Simulation summary

PET-OMAD-S (machine-learned potential) predicts that AlGaSnBi₂ [P4/mmm] (2 + 2 superlattice) has a volume per atom of 25.8 Å³ per atom. GGA-PBEsol predicts that Rh₃Co [Pm-3m] has a volume per atom of 12.9 Å³ per atom. r²SCAN predicts that cubic perovskite SrNbO₃ has a volume per atom of 13.2 Å³ per atom. Experiment gives SrNbO3 (Pnma) a volume of 13.07 Å³/atom (diffraction). HSE06+D3 gives Ir₂TeSeF₂ [P3m1] (2 + 2 superlattice) a volume per atom of 18.0 Å³ per atom.